Simulation summary

Crystal  Space group  Case  Method  Remark  Phonon-limited in-plane resistivity ρab at 300 K [μΩ·cm]  Phonon contribution to the c-axis resistivity at 300 K [μΩ·cm]  Electron-phonon coupling constant λ  300 K electron mean free path [nm]  expt.
MgAl5 intermetallic  P-62m  -  PBEsol  -  4.508  4.059  0.519  14.19  -
hafnium nickel germanide Hf4NiGe  I422  -  PBEsol  doubtful  150.2  72.57  0.994  1.449  -
SrCuGe3  I4mm  -  r2SCAN  -  11.52  84.29  0.356  12.26  -
TiCu2Sn  P4/mmm  on the lattice of TiCu2Ge  PBEsol  -  15.49  22.59  0.286  7.481  -
SrAu2Ga  R-3m  -  r2SCAN  -  12.98  104.1  0.682  6.738  -
TiRh4 intermetallic  I4/m  -  r2SCAN  -  25.78  27.48  0.383  5.702  -
platinum tin silicide Pt5SnSi  P4/mmm  -  PBEsol  -  20.08  13.17  0.110  26.35  -
CaTaIr2Al intermetallic  I-4m2  -  r2SCAN  -  47.27  38.03  0.502  3.673  -
PtCd  P4/mmm  -  PBEsol  -  4.358  2.570  0.155  32.59  -
β-MoNi4  -  -  PBEsol  -  36.15  25.91  0.307  3.869  resistivity = 48 μΩ cm (298 K)
C1 N2 Ti4  I4/mmm  -  r2SCAN  -  38.46  41.64  0.663  2.936  -
Ni4AgAl5 intermetallic  P4/mmm  -  r2SCAN  -  6.609  9.132  0.285  16.86  -
YPt2Ag  I4/mmm  -  r2SCAN  -  8.862  8.858  0.179  20.53  -
RhPdO2 delafossite  -  -  r2SCAN  -  9.055  2621  0.124  19.88  resistivity = 10 μΩ cm (in the basal plane, 300 K, ion-beam-patterned bar)
yttrium rhodium nickel boride YRh2NiB  P4/mmm  -  PBEsol  doubtful  9.800  18.66  0.058  102.9  -
ZrNbCO  P4/mmm  on the lattice of ZrNbCN  PBEsol  -  21.98  41.58  1.084  3.037  -